{"formula": "wurtzite zinc selenide", "case": "+1.6% axial strain in the [0001] direction", "observed": "unstrained ZnSe (P63mc): band gap 2.87 eV (single crystal, 15 K, optical transmission)", "xc": "mBJ", "calculated band gap E_g [eV]": 2.6}